* B2 IrAl in Pm-3m, +0.75% uniaxial strain along [001]: PBEsol average volume per atom 13.4 Å³ per atom
* orthorhombic Fe5Pd2Pt in Cmmm, #65: PET-OMat-S (machine-learned potential) (remark: without LO-TO splitting) top zone-centre optical mode 246 cm^-1
* hexagonal MoSe2 in P-6m2, #187, at a pressure of 2 GPa: rev-vdW-DF2 directionally averaged hole effective mass (harmonic mean) 1.023 m_0; vs observed: MoSe2 (P63/mmc): hole mass 0.6 m_e (monolayer, 80 K, micro-ARPES)
* tetragonal AlCo2Rh in P4/mmm, #123: rev-vdW-DF2 net magnetization 0.82 Bohr magnetons per atom
* tetragonal GeNaO in I4/mmm, #139: MACE-MPA-0 (machine-learned potential) average volume per atom 19.7 Å³ per atom
* monoclinic CoGeNi3Si3 in Pm, #6: PBEsol heat of formation -0.55 eV/atom
* Fe3Pd4 in R3: EAM (force field) (remark: without LO-TO splitting) top zone-centre optical mode 222 cm^-1
* Mg2Zn3SeSTe3 in C2221: PET-OMAD-S+D3(BJ) (machine-learned potential) modulus of rigidity (Hill average) 16.91 GPa, Hill-averaged Young's modulus 45.82 GPa, ν_VRH 0.355, longitudinal sound velocity vl (polycrystalline) 3.971 km/s, transverse sound velocity vt of the polycrystalline aggregate 1.885 km/s, ΘD (elastic) 213.8 K